Simulation summary

According to PBEsol, SrCaMg4P2As2 in Cm has a bulk modulus of 55 GPa.

According to PET-MAD-S 1.6 (machine-learned potential), Pd2Cd5Au in Cmmm has a bulk modulus of 97 GPa.

At the PBEsol level, InAl3PSb3 in Pmm2, no. 25 shows a bulk modulus of 57 GPa.

At the PBEsol level, LaAlO3 in P21/m shows a bulk modulus of 126 GPa. When LaAlO3 (rhombohedral perovskite, R-3c) is measured, the bulk modulus is 177 GPa (XRD).

According to SevenNet-0 (machine-learned potential), Ba2HgAuAs2 in P-6m2, no. 187 has a bulk modulus of 42 GPa.

At the PBEsol level, Ga2AlBSb4 in R3m, no. 160 shows a bulk modulus of 59 GPa.

At the MACE-MPA-0 (machine-learned potential) level, Na2BaO2 in P-3m1, no. 164 shows a bulk modulus of 51 GPa.

At the SevenNet-0 (machine-learned potential) level, ordered GeAs0.25P0.75 in I4mm, no. 107 shows a bulk modulus of 67 GPa.

According to PET-MAD-S 1.6+D3(BJ) (machine-learned potential), CaYAgSSe2 in Cmcm, no. 63 has a bulk modulus of 55 GPa.

According to GFN1-xTB (tight binding), Al2Ga2PAs2Sb in P1, no. 1 has a bulk modulus of 64 GPa.

According to PBEsol, ScRh2Ni in P4/mmm has a bulk modulus of 196 GPa.

According to PBEsol, Ni2ZrGe2 in I4/mmm, no. 139 has a bulk modulus of 165 GPa.

At the PBEsol level, InGa2Al2N5 in R3m shows a bulk modulus of 178 GPa.

According to PBEsol, MgZr3Pt2AgAl2 in Amm2, no. 38 has a bulk modulus of 139 GPa.

At the vdW-DF level, PoSe2 in C2/m, no. 12 shows a bulk modulus of 18 GPa.

According to PBEsol, hexagonal trilithium phosphide in P6_3/mmc, no. 194 has a bulk modulus of 42 GPa. In experiments on it, the bulk modulus is 30 GPa (hexagonal Na3As-type, powder, 300 K, XRD pressure-volume data).

According to PET-OMAD-S (machine-learned potential), BaCu2InS4 in I-42m, no. 121 has a bulk modulus of 60 GPa.

At the GFN1-xTB (tight binding) level, Ga4P2AsSb in I-4, no. 82 shows a bulk modulus of 63 GPa.

According to HSE06, BaCa2Ag in P4/mmm has a bulk modulus of 17 GPa.

At the PET-OMat-S (machine-learned potential) level, CaPt2Sn in P4/mmm, no. 123 shows a bulk modulus of 104 GPa.

According to PBEsol, Cd2MgSeTe2 in Cm has a bulk modulus of 42 GPa.

According to rev-vdW-DF2, Li2IrSb in F-43m, no. 216 has a bulk modulus of 95 GPa.

According to PBEsol, Li5HF4 in R-3m, no. 166 has a bulk modulus of 63 GPa.

According to LDA, HfSeH2 in R3m has a bulk modulus of 126 GPa.

According to PET-OMAD-S+D3(BJ) (machine-learned potential), YSc4GaN6 in Pmmm has a bulk modulus of 202 GPa.

According to PET-OMAD-S (machine-learned potential), CdAs2O6 in P-31m has a bulk modulus of 136 GPa.

At the MACE-MPA-0 (machine-learned potential) level, MnCo7 in P4/mmm, no. 123 shows a bulk modulus of 168 GPa.

At the HSE06 level, Sc2AlN in P6_3/mmc, no. 194 shows a bulk modulus of 116 GPa.

At the PET-MAD-S 1.6+D3(BJ) (machine-learned potential) level, Ba5Sb4O15 in P-3m1, no. 164 shows a bulk modulus of 118 GPa.

According to EAM (force field), Ta4W5 in P-3m1 has a bulk modulus of 249 GPa.

At the PET-MAD-S 1.6 (machine-learned potential) level, BaHgSbH in P4/nmm shows a bulk modulus of 33 GPa.

At the PBEsol level, Sr2Ni3 in Immm, no. 71 shows a bulk modulus of 60 GPa.